Simulation summary

compound	space group	system	theory	remark	result	measured
FeB-type TiSi	-	+3% uniaxial strain along [100]	DFT-LDA	-	electronic density of states near the Fermi level (within about 0.2 eV) 0.328 states/eV per atom	-
wurtzite SiC	-	-	r²SCAN	-	volume per atom 10.3 Å³/atom	volume 10.34 Å³/atom (diffraction)
SnGeSe2	Pm	-	GGA-PBEsol	-	mean distance between the selenium site and the 6 closest atoms 2.917 Å	-
Al6P3As2Sb	P3m1	-	PW91	-	hole effective mass (harmonic mean over directions) 0.283 m0	-
GeSi9	Imm2	+2.25% shear strain between [100] and [001]	GGA-PBEsol	-	strain energy Es 2.388 meV per atom; shear stress τ 1.653 GPa	-
Sn2SSe	Pmn21	at 4 GPa	GW (G0W0 from PBE)	-	computed energy gap 0.74 eV	-
CsVO2	Cmce	-	PBE+U	-	a 6.186 Å; unit-cell parameter b 13.17 Å; c lattice constant 8.473 Å	-
SnCdO2	P4mm	-	DFT-LDA	doubtful: it includes the strain energy of another functional's geometry	E_form -1.24 eV/atom	-
Mg2Ag3In3	P-6m2	-	PET-OMat-S (machine-learned potential)	-	bulk modulus 51 GPa	-
KF	Fm-3m	at 10 GPa	HSE06@PBE	-	computed energy gap 9.41 eV	KF (Fm-3m) at ambient pressure: band gap 10.8 eV
PbSi2Ge3	P3m1	-	r²SCAN	doubtful: it includes the strain energy of another functional's geometry	E_form 0.19 eV/atom	-
In2SSeTe	-	sheet	DFT-LDA	-	electronic density of states near the Fermi level (within about 0.2 eV) 0.243 states/eV per atom	-
MoPt	P4/mmm	-	GGA-PBEsol	without LO-TO splitting	highest optical phonon frequency at Γ 191 1/cm	-
ScInV2O8	P-3m1	-	r²SCAN	-	computed E_CBM − E_VBM over the mesh k-points only (may exceed the true Eg, taken as 0 if below 0.1 eV) 3.27 eV	-
NaLi2Te3	P-62m	-	GGA-PBEsol	-	crystal density 4.274 g/cm³; nearest-neighbor distance averaged over all atoms 2.973 Å; a 7.873 Å; c lattice constant 6.074 Å; first-shell ⟨d⟩ at the Te site 2.924 Å	-
Sr2ZrSnO6	I4/m	+1.6% uniaxial strain along [001]	GGA-PBEsol	-	a 5.694 Å; c lattice constant 8.391 Å; crystal density 5.874 g/cm³; nearest-neighbor distance averaged over all atoms 2.176 Å; minimum first-shell distance around Sn 2.055 Å; maximum first-shell Sn–neighbour separation r_max 2.095 Å	-